Calculated properties

In6AlSb7 [R3m]; r2SCAN (remark: doubtful: the gap is so narrow that the bands may be inverted); harmonic average of the effective mass of holes over crystal directions: 0.044 m0
carbon bisulfide [P4_2/mnm], under 0.5 GPa pressure; r²SCAN+rVV10; lowest ω_opt(Γ) (< 0 if imaginary): 66.22 cm^-1
CaSnTeO6 [P312], +2% axial strain in the [1-100] direction; PBEsol; V/N: 13.6 A^3/atom
ordered WReS2.5Te1.5 [P3m1]; rev-vdW-DF2; V/N: 20.0 A^3/atom
Rh2CoGe [I4/mmm]; r2SCAN (remark: doubtful: it relaxed to a cell whose proportions differ from the given one's by over 8%); C12: 126.0 GPa; C13: 206.2 GPa; C33: 263.9 GPa; C44: 111.2 GPa; maximum local spin moment: 2.047 Bohr magnetons; polycrystalline Poisson's ratio ν (Hill average): 0.351
MgV2O2F8 [C2/m], (001) plane strained biaxially by -2%; rev-vdW-DF2; strain energy per atom: 3.590 meV atom⁻¹; mean in-plane stress σ∥ (positive = tensile): -1.681 GPa
Pb2Zn2SeTe3 [P3m1]; r²SCAN+rVV10; volumetric mass density: 5.869 g/cm3; average nearest-neighbor distance: 2.729 angstrom; unit-cell edge length a: 4.202 angstrom; Pb-site bond length averaged over the 3 nearest neighbours: 2.974 angstrom
C7H7ClO4 [P-1]; r²SCAN+D3(BJ) (remark: without LO-TO splitting); ω_max(Γ): 3616 cm^-1
SiGe5O12 [Cm], under 6 GPa pressure; G0W0+BSE; 589 nm refractive index with excitonic contributions included: 1.692
Mo4CrMn3 [P4/mmm], (001) plane strained biaxially by +1%; PBEsol; V/N: 13.1 A^3/atom
Sc2MnPt9 [I4/mmm], I4/mmm site ordering, fraction of unlike pairs = 56%; PBEsol; net spin moment: 0.32 μB/atom
dipotassium peroxide [Cmce], +0.75% axial strain in the [100] direction; PBEsol; electron effective mass m*: 0.98 m0
V4WC4O [R-3m]; PBEsol; calculated band gap Eg: 0.00 eV
TaCr2InB4 [Pmmm]; N12; DOS within ~0.2 eV of EF: 0.529 states/eV per atom
C14H14N4O4 [P-1], at 2 GPa; TASK (remark: doubtful); electron effective mass m*: 2.58 m0
AuGaSe2 [Ibam]; mTASK (remark: doubtful); harmonic average of the effective mass of holes over crystal directions: 0.385 m0
MgZnSSe [Pm], +1.6% biaxial strain in the (001) plane; PBEsol; longest Mg–neighbour distance in the first coordination sphere: 2.566 angstrom; perpendicular strain ε⊥ along the (001) normal: -1.253 %
V6ON5 [I4/mmm], in the unit cell of Nb6ON5; PBEsol; net spin moment: 0.13 μB/atom
TiHf2VO8 [C222], on the lattice of TiHf2NbO8; HSEsol; maximum local spin moment: 0.900 Bohr magnetons
BaMgAg2Al [F222], I-4m2 ordering; PET-OMAD-S (machine-learned potential); V/N: 24.1 A^3/atom
Sc5Ni [C2/m], under 8 GPa pressure; PET-OMat-S (machine-learned potential); V/N: 19.3 A^3/atom
Ta2V2NbCr7Mo4 [I-42m]; SevenNet-l3i5 (machine-learned potential); C44: 41.43 GPa; polycrystalline Poisson's ratio ν (Hill average): 0.415; isotropic aggregate VP: 5.561 km/s; aggregate shear-wave velocity VS: 2.124 km/s; Debye temperature derived from elastic moduli: 295.5 K
ordered Sn0.5Si0.5C6 [R3m]; GFN1-xTB (tight binding); DOS within ~0.4 eV of EF: 0.211 states/eV per atom
elemental iron [Fm-3m], spin-parallel state; HSE06; calculated band gap Eg: 0.00 eV; vs experimental value: Fe (phase not stated): band gap 0 eV (a metal, no gap)
Ag3Rh3Cu6Al4 [Cm]; r2SCAN; heat of formation: -0.27 eV/atom
Zn3S2Se [P6_3mc], under 6 GPa pressure; B3PW91; calculated band gap Eg: 3.46 eV
Fe5Ge [P-3m1], (11-20) plane strained biaxially by +1%; PBEsol; net spin moment: 1.68 μB/atom
AgCuHgGeSe4 [Ama2]; PBEsol; DOS within ~0.4 eV of EF: 0.392 states/eV per atom
WRu4Ag3 [I4/mmm]; PBEsol; heat of formation: 0.52 eV/atom
TaCu2 [I4/mmm]; EAM (force field); C11: 183.5 GPa; C12: 51.52 GPa; C13: 121.5 GPa; C33: 189.0 GPa; C44: 90.17 GPa
β-mercury(II) sulfide [F-43m]; rSCAN; V/N: 26.3 A^3/atom; vs experimental value: volume 25.05 Å³/atom (diffraction)
TaPt2Ni [I-4m2]; r2SCAN; volumetric mass density: 18.01 g/cm3; average nearest-neighbor distance: 2.709 angstrom; unit-cell edge length a: 3.832 angstrom; c: 7.912 angstrom; minimum Pt–neighbor distance d_min: 2.709 angstrom